compound	space group	system	method	remark	result	experiment
Ga₂SnTi₅	Fmmm	aluminum dopant on a tin site, 1 in 4	OFR2	-	mean density of states in a window of roughly ±0.4 eV centred on EF 1.220 states/eV per atom	-
Al₇Ni	Fm3̄m	neutral aluminum vacancy (next to 10 Al and 2 Ni), 64-atom cell	r2SCAN	doubtful	mean density of states in a window of roughly ±0.4 eV centred on EF 0.444 states/eV per atom	-
ZrSiGe	Pm	-	r2SCAN	-	mean density of states in a window of roughly ±0.4 eV centred on EF 0.285 states/eV per atom; Hill shear modulus 90.16 GPa; Young's modulus E in the Hill approximation 217.3 GPa; mixing energy relative to ZrSi₂ and ZrGe₂ in the Cmcm structure 15.99 meV per atom; Poisson's ratio from the Hill-averaged bulk and shear moduli 0.205; longitudinal acoustic velocity (polycrystalline average) 6.324 km s⁻¹	-
BP₂Ti₆	P6̄2m	neutral hydrogen interstitial, 27-atom cell	PBEsol	-	mean density of states in a window of roughly ±0.4 eV centred on EF 0.491 states/eV per atom	-
InRuZr₆	R3̄	neutral indium vacancy, 32-atom cell	PBEsol	-	mean density of states in a window of roughly ±0.4 eV centred on EF 1.049 states/eV per atom	-
B1 PuSb	-	-	AM05	-	mean density of states in a window of roughly ±0.4 eV centred on EF 3.677 states/eV per atom; spin polarization near the Fermi level 94.66 %; largest single-site spin moment (m_max) 4.991 Bohr magnetons	ordered moment 0.75 μB (single crystal, for Pu, neutron diffraction)
InMg₂Y₃	P3̄m1	cadmium dopant on an indium site, 16.7% Cd	r2SCAN	-	mean density of states in a window of roughly ±0.4 eV centred on EF 0.794 states/eV per atom	-
GaIrZr₄	I422	-	MS-PBEl	-	mean density of states in a window of roughly ±0.4 eV centred on EF 1.075 states/eV per atom	-
Sc₂SeTe	P6₃/mmc	-	HSE06	-	mean density of states in a window of roughly ±0.4 eV centred on EF 0.361 states/eV per atom	-
CuMnTe₂	P4̄m2	-	PBEsol+SOC	-	mean density of states in a window of roughly ±0.4 eV centred on EF 0.453 states/eV per atom; largest single-site spin moment (m_max) 3.941 Bohr magnetons; maximum on-site orbital magnetic moment (absolute value) 0.055 Bohr magnetons	-
Pd₃Te₈	R3̄	neutral palladium on the tellurium site (4-fold site), 33-atom cell	PBEsol	-	mean density of states in a window of roughly ±0.4 eV centred on EF 0.526 states/eV per atom	-
Hf₂Pt₂Sc	P4/mbm	magnesium dopant on a scandium site, 1 in 6	SG4	-	mean density of states in a window of roughly ±0.4 eV centred on EF 0.851 states/eV per atom	-